First-principles data

Q: What does PET-OMat-S (machine-learned potential) give for ZrAlN2 (P-3m1)?
A: The volume is 10.7 Å³ per atom.

Q: What does r2SCAN give for zirconium titanate (I-4m2)?
A: The volume is 12.9 Å³ per atom.

Q: What does MACE-MPA-0 (machine-learned potential) give for CoNi3Cu2Sn2 (Pm) (+1.6% equibiaxial strain in (010))?
A: The volume is 13.5 Å³ per atom.

Q: What does revPBE give for MgCd3S2Se2 (P3m1)?
A: The volume is 27.8 Å³ per atom.

Task: estimate the PBE result for Y4FeGa12 (Im-3m).
Answer: volume 18.8 Å³ per atom
When it is measured, the volume is 18.48 Å³/atom (298 K, diffraction).

Task: estimate the vdW-DF result for RhIr3O8 (Cmmm) (+2% equibiaxial strain in (001)).
Answer: volume 11.5 Å³ per atom

Q: What does PBEsol give for Ga3AlN2As2 (Cmm2) (-1% equibiaxial strain in (001))?
A: The volume is 16.1 Å³ per atom.

Task: estimate the PBEsol result for In3Al3N4As2 (P3m1).
Answer: volume 16.7 Å³ per atom